Calculated properties

Cu2RhW (P4/mmm, No. 123) by SCAN => V/N 13 Å³ per atom
Cu4SrAs2 (R-3m, No. 166) by r2SCAN meta-GGA => V/N 17 Å³ per atom [observed: volume 17.08 Å³/atom (diffraction)]